{"compound": "1T-SnSe2", "system": "+3% [1-100] uniaxial strain", "observed": "unstrained SnSe2 (P-3m1): smallest direct gap 1.62 eV (optical measurement)", "method": "HSE06@PBE", "calculated minimum direct energy gap [eV]": 1.116}
{"compound": "tetragonal Cd4SnSe5", "space_group": "I4/mmm", "method": "PET-OMat-S (machine-learned potential)", "min. optical phonon freq. at Γ (imag. as negative) [cm^-1]": 30.58}
{"compound": "monoclinic YScAl2O6", "space_group": "P21/c", "method": "PW91", "calculated minimum direct energy gap [eV]": 3.375}
{"compound": "orthorhombic InAlPAs", "space_group": "Pmm2", "system": "+0.5% [001] uniaxial strain", "method": "HSE06@PBE", "calculated bandgap energy [eV]": 1.8}
{"compound": "orthorhombic KScBr4", "space_group": "Cmmm", "system": "+3% shear, axes [001] and [100]", "method": "DFT-r2SCAN", "hole effective mass mh* harmonically averaged over directions [mₑ]": 2.641}
{"compound": "hexagonal NbN", "space_group": "P63mc", "observed": "NbN (Fm-3m): volume 10.57 Å³/atom (diffraction)", "method": "SevenNet-l3i5 (machine-learned potential)", "cell volume per atom [Å^3/atom]": 13}
{"compound": "trigonal GeSb2O6", "space_group": "P-31m", "method": "DFT-PBEsol", "elastic tensor component C13 [GPa]": 64.07, "elastic tensor component C33 [GPa]": 112.9, "elastic tensor component C44 [GPa]": 39.75, "Poisson's ratio (Hill)": 0.307, "vL (polycrystal) [km/s]": 5.541, "S-wave velocity of the polycrystalline material [km/s]": 2.924}
{"compound": "PbGeO2", "system": "sheet", "method": "DFT-r2SCAN", "electron band mass [mₑ]": 0.72}